Q: What does GW (G₀W₀@PBE) give for NaLiH2 (No. 123) (+2% biaxial strain parallel to (001), zero out-of-plane strain)?
A: The calculated minimum direct band gap is 5.940 eV.

Task: estimate the HSE result for rhombohedral lanthanum gallium oxide (R3c before relaxation).
Answer: calculated minimum direct band gap 5.220 eV
In the lab, LaGaO3 (orthorhombic perovskite, Pnma) shows a band gap of 4.4 eV.

Q: What does GGA-PBEsol give for PbSrTi2O6 (No. 225)?
A: The calculated minimum direct band gap is 1.945 eV.

Task: estimate the HSE06@PBE result for high quartz (silicon(IV) oxide) (+1.6% isotropic strain within the (10-10) plane).
Answer: calculated minimum direct band gap 7.433 eV
In experiments on unstrained SiO2 (P42/mnm), the optical gap is 8.75 eV (single crystal, 290 K, optical absorption threshold).

Task: estimate the HSE06@PBE result for RbZn2BO3Cl2 (No. 155).
Answer: calculated minimum direct band gap 6.099 eV

Task: estimate the HSE06@PBE result for Li2TaNbO6 (No. 146).
Answer: calculated minimum direct band gap 5.479 eV

Task: estimate the PBE0 result for LiNO2 (Imm2).
Answer: calculated minimum direct band gap 4.915 eV

Task: estimate the HSE06@PBE result for SnGeO4 (Cmmm) (+2.25% shear strain between [100] and [001]).
Answer: calculated minimum direct band gap 2.770 eV

Task: estimate the GGA-PBE result for RuIn3 (P42/mnm) (+3% uniaxial strain along [001]).
Answer: calculated minimum direct band gap 0.616 eV

Task: estimate the GGA-PBE result for 33R-carborundum (+1% [1-100] uniaxial strain).
Answer: calculated minimum direct band gap 3.076 eV
Experiment gives unstrained SiC (3C, F-43m) a smallest direct gap of 6.0 eV (298 K).

Task: estimate the r²SCAN result for KAgGeF6 (F-43m).
Answer: calculated minimum direct band gap 2.712 eV

Q: What does GGA-PBEsol give for ZnCdTe2 (No. 115) (under 1.5 GPa pressure)?
A: The calculated minimum direct band gap is 1.026 eV.

Q: What does LDA give for tetragonal BiOBr (P4/nmm)?
A: The calculated minimum direct band gap is 2.215 eV.
Experimentally, it has a smallest direct gap of 3.0 eV (293 K, optical absorption).

Q: What does mBJ give for InSi2VO8 (No. 119)?
A: The calculated minimum direct band gap is 1.782 eV.

Task: estimate the r2SCAN+rVV10 result for barium magnesium niobium oxide (No. 164) (-2.4% [0001] uniaxial strain).
Answer: calculated minimum direct band gap 3.346 eV

Task: estimate the GW (G₀W₀@LDA) result for hafnium zirconate (No. 115).
Answer: calculated minimum direct band gap 6.130 eV